{"compound": "KCa2Cd2As3", "space_group": "R-3m", "method": "LDA", "V/N [Å³ per atom]": 27.1}
{"compound": "SnGe4", "space_group": "R3m, rhombohedral", "method": "PET-OMat-S (machine-learned potential)", "V/N [Å³ per atom]": 26.4}
{"compound": "Pt3Si", "space_group": "I4/mcm, tetragonal", "method": "HISS", "V/N [Å³ per atom]": 14.4}
{"compound": "Au3Zn", "space_group": "Pm-3m, cubic", "method": "SCAN", "V/N [Å³ per atom]": 16.2, "experimental value": "Au3Zn (Cmce): volume = 16.26 Å³/atom (diffraction)"}
{"compound": "Bi4Se3STe2", "space_group": "Pm", "method": "r²SCAN+D3(BJ)", "V/N [Å³ per atom]": 30.4}
{"compound": "WFe3Si2", "space_group": "P4/mmm, tetragonal", "method": "SevenNet-0 (machine-learned potential)", "remark": "doubtful: it relaxed to a cell whose proportions differ from the given one's by over 8%", "V/N [Å³ per atom]": 11.6}
{"compound": "SnGeSeTe", "space_group": "R3m, rhombohedral", "system": "at 1.5 GPa", "method": "r²SCAN+SOC", "V/N [Å³ per atom]": 26.9}
{"compound": "Sc2ZnIn", "space_group": "P4/mmm, tetragonal", "method": "HSE06", "V/N [Å³ per atom]": 20.5}
{"compound": "wurtzite SiGe", "space_group": "P63mc, hexagonal", "system": "at 2 GPa", "method": "PET-MAD-S 1.6 (machine-learned potential)", "V/N [Å³ per atom]": 20.9}
{"compound": "AuAlSiSe4", "space_group": "I-4", "method": "PET-OMat-S (machine-learned potential)", "V/N [Å³ per atom]": 25.0}
{"compound": "LiGaSi2O6", "space_group": "C222, orthorhombic", "method": "r2SCAN", "V/N [Å³ per atom]": 13.4, "experimental value": "LiGaSi2O6 (P21/c): volume = 10.05 Å³/atom (200 K, diffraction)"}
{"compound": "Ag2TlPO4", "space_group": "I-42m, tetragonal", "method": "HSEsol", "V/N [Å³ per atom]": 14.5}
{"compound": "NaCd2GaO4", "space_group": "I-42m, tetragonal", "method": "HSE06", "V/N [Å³ per atom]": 14.7}
{"compound": "RbAuSeTe2", "space_group": "C2/c, monoclinic", "method": "r2SCAN", "V/N [Å³ per atom]": 35.8}
{"compound": "Ba2ZrPbO6", "space_group": "I4/m, tetragonal", "method": "PET-OMAD-S (machine-learned potential)", "V/N [Å³ per atom]": 15.1}
{"compound": "ZrSe2Br2", "space_group": "C2/m, monoclinic", "system": "-2.4% biaxial strain in the (001) plane", "method": "r²SCAN+D3(BJ)", "V/N [Å³ per atom]": 26.6}